DFT results

Compound, Symmetry, System, Method, Remark, Theoretical band gap Eg [eV], expt.
SrCd2Sb2, P-3m1, -, r²SCAN, -, 0.32, -
Rh₅Ru₅Cr₂, Pmmm, -, r²SCAN, -, 0.00, -
ZrFe₂PbO₆, R32, -, PBEsol+DMFT, -, 2.50, -
C10H6O6, C2/c, at 3 GPa, rVV10, -, 2.06, -
C4H5NO4Se, P-1, on the lattice of C4H5NO4S, DFT-LDA, -, 2.43, -
ordered Al₀.₂₅In₀.₇₅Br₃, C2, (100)-plane biaxial strain: +1.6%, HSE06+D3, -, 3.81, -
ordered CsSrP₀.₅As₀.₅, P4mm, -2.25% biaxial (001) strain at constant perpendicular cell length, mBJ, doubtful: the result may have an error that comes from the set-up or the analysis, 2.37, -
Al₅N₃PAs, Imm2, (010)-plane biaxial strain: -0.5%, HSE, -, 0.50, -
Mn3Cr5Fe3Si5, R3m, -, GGA-PBEsol, doubtful, 0.00, -
ilmenite-type TiZnO₃, -, -, HSEsol, -, 4.76, band gap = 3.1 eV
InSc3N4, R3m, +3.6% biaxial strain in the (0001) plane, HSE, -, 2.70, -
AgPt₄Sr₂Sb₃, P4̄m2, -4.5% strain applied along the [001] axis, HSE, -, 0.00, -
C9H8INO2S, P-1, at 6 GPa, HSE06+D3(BJ), doubtful: the cell isn't fully relaxed, 3.14, -
K2NiCl5, I4mm, on the lattice of Rb2NiCl5, HSE, -, 1.75, -
In3Ag2Co2Sb3, P3m1, -3.6% uniaxial strain along [1-100], HSE, -, 0.00, -
In₅CuNi₄, P3m1, -, GGA-PBEsol, -, 0.00, -
Cd₂BaP₂, P3̄m1, (112̄0)-plane biaxial strain: -1.5%, HSE06@PBE, -, 1.36, "unstrained Cd2BaP2 (P-3m1): band gap = 1.51 eV (extrapolated with Varshni's formula, for 0 K, by photoluminescence)"
Bi₃Mg₄K, R3̄m, -, HSE, -, 0.47, -
monoclinic Cu₂GeS₃, -, -, HSE, -, 1.21, "band gap = 1.65 eV (powder, 295 K, quantum-efficiency edge)"
Ag₂FeSc₆, Amm2, -, GGA-PBEsol, -, 0.00, -
InKP₂S₇, C2, P = 2 GPa, GW (G₀W₀@r²SCAN), -, 3.62, -
anti-Ruddlesden–Popper Ca₄As₂O, I4/mmm, (100)-plane biaxial strain: -1.5%, HSE, -, 1.89, -
TaScPb₂O₆, Pmm2, -, GW (G₀W₀@r²SCAN), -, 3.33, -
Ge₇Si₂C, R3m, P = 3 GPa, HSE, -, 0.00, -